{"formula": "AgIr2Mg6", "sg": "P-3m1, trigonal", "xc": "PBEsol", "B_0 [GPa]": 86}
{"formula": "BaNbS3", "sg": "Pm-3m, cubic", "case": "+1% equibiaxial strain in (001)", "xc": "HSE06", "V/N [Å³/atom]": 23.1}
{"formula": "GaNZr6", "sg": "R-3, rhombohedral", "xc": "MACE-MPA-0 (machine-learned potential)", "c44 [GPa]": 31.58, "Hill-averaged Poisson ratio": 0.372, "v_L (polycrystal) [km s⁻¹]": 4.735, "S-wave velocity of the polycrystalline material [km s⁻¹]": 2.138, "Θ_D (elastic) [K]": 266.4}
{"formula": "IrTa4", "sg": "I4/m, tetragonal", "xc": "SevenNet-0 (machine-learned potential)", "B_0 [GPa]": 216}
{"formula": "ordered YSc0.5Ga0.5N2", "sg": "Pmm2, orthorhombic", "xc": "MACE-MPA-0 (machine-learned potential)", "V/N [Å³/atom]": 12.8}
{"formula": "Ge3SiC4", "sg": "P-6m2", "case": "+2% uniaxial strain along [11-20], other dimensions held", "xc": "rev-vdW-DF2", "CBM effective mass [m0]": 0.36}
{"formula": "Hf3Sn", "sg": "Pm-3n, cubic", "xc": "r2SCAN+SOC", "V/N [Å³/atom]": 21.5}
{"formula": "LuZrSbO6", "sg": "P312", "xc": "PBEsol+SOC", "computed lowest direct band-gap energy E_dir [eV]": 3.027}
{"formula": "Pb5S3SnTe3", "sg": "P3m1, trigonal", "case": "+1.2% axial strain in the [0001] direction", "xc": "HSE06", "computed band gap E_g [eV]": 0.66}
{"formula": "MoPd3Si5", "sg": "P3m1, trigonal", "case": "in the MoNi3Si5 lattice", "xc": "PBEsol", "DOS within ~0.2 eV of E_F [states/eV per atom]": 0.416}
{"formula": "Cl6Cs2NaTb", "sg": "Fm-3m, cubic", "xc": "r2SCANh", "maximum spin magnetic moment on a single atom [μB]": 5.962}
{"formula": "LuP5Y4", "sg": "I4/m, tetragonal", "xc": "PET-OMat-S (machine-learned potential)", "B_0 [GPa]": 84}
{"formula": "Ag3Pt2Y3", "sg": "P-62m, hexagonal", "xc": "PBEsol", "heat of formation [eV per atom]": -0.73}
{"formula": "CoMoSi", "sg": "P4/nmm, tetragonal", "xc": "r²SCAN", "S-wave velocity of the polycrystalline material [km s⁻¹]": 4.068, "Θ_D (elastic) [K]": 580.9}
{"formula": "Br2H2OSZr2", "sg": "Pm, monoclinic", "case": "shear strain of +3.6% between the [100] and [010] directions", "xc": "HSE06+D3", "computed lowest direct band-gap energy E_dir [eV]": 3.553, "median of the optical transition energies [eV]": 7.091, "energy relative to the unstrained structure [meV per atom]": 5.007, "shear stress σ_s [GPa]": 2.573}
{"formula": "AuO2Sb", "sg": "R-3m, rhombohedral", "xc": "HSE06", "heat of formation [eV per atom]": -0.51}
{"formula": "CrN2Zr", "sg": "P-6, hexagonal", "xc": "r²SCAN", "heat of formation [eV per atom]": -0.96}
{"formula": "Mo2N", "sg": "P-31m, trigonal", "xc": "LDA", "computed band gap E_g [eV]": 0.00, "experimental value": "Mo2N (phase not stated): band gap 0 eV (a metal, no gap)"}
{"formula": "F4LaLi", "sg": "P4/mmm, tetragonal", "xc": "WC", "V/N [Å³/atom]": 14.0}
{"formula": "Al2B2In3N7", "sg": "I4mm, tetragonal", "xc": "AM05", "remark": "doubtful: it includes the strain energy of another functional's geometry", "heat of formation [eV per atom]": -0.05}
{"formula": "BiO6Sr2Zr", "sg": "P21/c, monoclinic", "xc": "r²SCAN", "cell parameter a [angstrom]": 5.879, "b [angstrom]": 6.000, "unit-cell parameter c [angstrom]": 10.22, "volumetric mass density [g/cm^3]": 6.428, "average nearest-neighbor distance ⟨d_NN⟩ [angstrom]": 2.196, "interaxial angle β in the conventional cell [degrees]": 125.0}
{"formula": "Cr2MnNbO8", "sg": "Cm, monoclinic", "xc": "HSE06", "remark": "doubtful", "computed band gap E_g [eV]": 0.99}
{"formula": "CdHfMg3O6", "sg": "R3m, rhombohedral", "xc": "r²SCAN", "heat of formation [eV per atom]": -2.50}
{"formula": "AlH3", "sg": "R-3c", "case": "at 5 GPa", "xc": "PBEsol", "computed lowest direct band-gap energy E_dir [eV]": 3.023, "experimental value": "AlH3 (R-3c) at ambient pressure: optical gap 3.72 eV (powder, UV-vis diffuse reflectance absorption edge)"}
{"formula": "AsTeU", "sg": "I4/mmm, tetragonal", "xc": "LDA", "DOS within ~0.2 eV of E_F [states/eV per atom]": 2.380, "spin polarization P close to the Fermi level [%]": 80.23, "maximum spin magnetic moment on a single atom [μB]": 1.600, "experimental value": "ordered moment 1.59 μB (for U, at liquid helium temperature, by neutron diffraction)"}
{"formula": "Co3Cr2Ir3", "sg": "Fmmm, orthorhombic", "xc": "HSE06", "remark": "doubtful: the cell isn't fully relaxed", "V/N [Å³/atom]": 13.6}
{"formula": "ordered PbSe0.5S1.5", "sg": "Cmmm, orthorhombic", "xc": "HSE06", "V/N [Å³/atom]": 24.5}
{"formula": "Ta2AlC MAX phase", "sg": "P63/mmc", "case": "at 5 GPa", "xc": "r²SCAN", "cell parameter a [angstrom]": 3.052, "unit-cell parameter c [angstrom]": 13.82, "volumetric mass density [g/cm^3]": 11.94, "average nearest-neighbor distance ⟨d_NN⟩ [angstrom]": 2.328, "distance from carbon to the closest atom in its first coordination shell [angstrom]": 2.166, "longest C–neighbour distance in the first coordination sphere [angstrom]": 2.166, "experimental value": "Ta2AlC (P63/mmc) at ambient pressure: a = 3.079, c = 13.854 Å (polycrystal, experiment), density 11.82 g/cm³"}
{"formula": "C51H33Cl3O4S4", "sg": "P1, triclinic", "case": "pressurized to 2 GPa", "xc": "r2SCAN+D3(BJ)", "remark": "doubtful: the cell isn't fully relaxed; without LO-TO splitting", "maximum zone-center phonon frequency (no LO-TO splitting) [cm⁻¹]": 3250}
{"formula": "CuO3Si", "sg": "Pmma, orthorhombic", "xc": "mBEEF", "remark": "not the ground state", "maximum spin magnetic moment on a single atom [μB]": 0.718}
{"formula": "BiAlF6", "sg": "R-3", "xc": "RPA@r2SCAN", "heat of formation [eV per atom]": -3.10}
{"formula": "IrCo3", "sg": "Pm-3m", "case": "on the lattice of IrPd3", "xc": "r2SCAN+rVV10", "remark": "doubtful", "DOS within ~0.2 eV of E_F [states/eV per atom]": 0.845}